Task: estimate the r²SCAN result for LaLuSc$_{2}$O$_{6}$ in I$\bar{4}$2m.
Answer: V/N 12.6 Å3/atom

Task: estimate the revTPSS result for NiAs-type ZrTe in P63/mmc (remark: doubtful).
Answer: average Fermi velocity 3.618 10⁵ m/s

Q: What does r²SCAN give for K2LiCr3F12 in R-3m?
A: The maximum local spin moment is 2.860 μ_B.

Task: estimate the SevenNet-0 (machine-learned potential) result for cubic GeTe in Fm$\bar{3}$m.
Answer: V/N 27.1 Å3/atom
As measured, GeTe (Fm-3m) has a volume of 27.27 Å³/atom (diffraction).

Q: What does r²SCAN give for HfNi2Si2 in I4/mmm (+1% uniaxial strain along [001])?
A: The calculated energy band gap is 0.00 eV.

Task: estimate the revTPSS result for zinc-blende GaAs in F$\bar{4}$3m.
Answer: V/N 22.8 Å3/atom
When GaAs (F-43m) is measured, the volume is 22.59 Å³/atom (diffraction).

Q: What does PBEsol give for Ga2ScB3As6 in P3m1 (remark: doubtful)?
A: The near-Fermi-level density of states (DOS, window half-width ≈ 0.4 eV) is 0.233 states/eV per atom.

Task: estimate the HSE03 result for ordered Sc$_{0.75}$Al$_{0.25}$N in Pmmm.
Answer: calculated energy band gap 1.15 eV